DFT results

Experimentally, unstrained InGaZnO4 (R-3m) has an electron mass of 0.2 m_e (Seebeck coefficient against carrier density). indium gallium zinc oxide [R3m, no. 160] (ε = +1% along [11-20], all other strain components zero) was studied in PBE, where its m_e* equals 0.17 m_0.
Within BLYP, ordered BaSc2Zr0.5Ti0.5O6 [Pm, no. 6] (remark: doubtful) is found to have a m_e* of 5.95 m_0.
ordered In0.75Al0.25N [Cmmm, no. 65] was studied in LDA, where its m_e* equals 0.29 m_0.
AgBiNCl [R3m, no. 160] was studied in rev-vdW-DF2, where its m_e* equals 0.35 m_0.
Within WC, Mg3VN3 [Cmcm, no. 63] is found to have a m_e* of 0.20 m_0.
Experimentally, WO3 (P21/c) at ambient pressure has an electron mass of 0.9 m_e (298 K, approximate value). Within PBEsol, hexagonal tungstic oxide [P6/mmm, no. 191] (at 1.5 GPa) is found to have a m_e* of 0.24 m_0.
Within optB88-vdW, Ca2LaNbO6 [Fm-3m, no. 225] is found to have a m_e* of 0.70 m_0.
CO2 [P3221] was studied in PBE, where its m_e* equals 1.16 m_0.
Within PBEsol, SnSi2GeO8 [P1] is found to have a m_e* of 0.62 m_0.
Ba2BiTaO6 [Amm2, no. 38] was studied in PBEsol (remark: doubtful), where its m_e* equals 7.37 m_0.
La2NBr3 [Ibam, no. 72] (at 3 GPa) was studied in PBEsol, where its m_e* equals 0.83 m_0.
ordered AlAs0.5Sb0.5 [P-4m2, no. 115] ((001) plane strained biaxially by +1%) was studied in PBEsol, where its m_e* equals 0.13 m_0.
Within PBE, ordered In0.25Ga0.625Al0.125N [P3m1, no. 156] (under biaxial strain of +1.6% in the (0001) plane, other dimensions fixed) is found to have a m_e* of 0.11 m_0.
Within RPBE, Na3AgS2 [Ibam, no. 72] is found to have a m_e* of 0.38 m_0.
Within r2SCAN+D4, HInO2 [Pmn21, no. 31] ((001) plane strained biaxially by -2.4%) is found to have a m_e* of 0.27 m_0.
Within PW91, an isolated sheet of PbBi2Se4 (ΔL/L_0 = +3% along the in-plane direction orthogonal to a shortest lattice vector, other dimensions clamped) is found to have a m_e* of 0.11 m_0.
Cs2LiIrC6N6 [Fm-3m, no. 225] ((001) plane strained biaxially by +2.4%) was studied in mBJ (remark: doubtful), where its m_e* equals 2.03 m_0.
Within PBEsol, PbZn4Se5 [R3m] (remark: doubtful) is found to have a m_e* of 0.89 m_0.
strontium hafnium oxide [P63/mmc, no. 194] was studied in AM05, where its m_e* equals 0.58 m_0.
Within LDA, ordered Sn0.5Si0.5C [P63mc, no. 186] (shear strain of +3% between the [1-100] and [0001] directions) (remark: doubtful) is found to have a m_e* of 0.32 m_0.
Within PBE+SOC, cubic rubidium cadmium trifluoride is found to have a m_e* of 0.43 m_0.
Within PBE, SnSi5C6 [Cm, no. 8] ((001) plane strained biaxially by -3%) is found to have a m_e* of 0.29 m_0.
Within r2SCAN+rVV10, SnHfO3 [R-3] (-1.5% biaxial strain in the (0001) plane) is found to have a m_e* of 0.98 m_0.
GeHfO4 [P21/m, no. 11] (under uniaxial strain of +3% in the [100] direction) was studied in PBEsol, where its m_e* equals 0.66 m_0.
HgIn2As2Br2 [C2, no. 5] (shear strain of +1.12% between the [001] and [010] directions) was studied in PW91, where its m_e* equals 0.23 m_0.
ordered Sr0.5Ca0.5HfO3 [I-42m, no. 121] ((001) plane strained biaxially by -2.4%) was studied in PBEsol, where its m_e* equals 0.93 m_0.
MgTiO3 [Pm-3m] was studied in TASK (remark: doubtful), where its m_e* equals 0.67 m_0.
WSSe [P-6m2] (-3% biaxial strain in the (0001) plane, other dimensions held) was studied in LDA+SOC, where its m_e* equals 0.39 m_0.
ordered CuIn0.5Ga0.5O2 [P-3m1, no. 164] was studied in rSCAN, where its m_e* equals 0.46 m_0.
Within PBE, InYAl4N6 [Cm] is found to have a m_e* of 0.27 m_0.
Within PBE, YScAlN3 [I4mm, no. 107] is found to have a m_e* of 0.22 m_0.
In the lab, unstrained SiC (phase not stated) shows an electron mass of 0.6 m_e. Within r2SCAN, 27R-carborundum (under biaxial strain of +3% in the (0001) plane, other dimensions fixed) is found to have a m_e* of 0.38 m_0.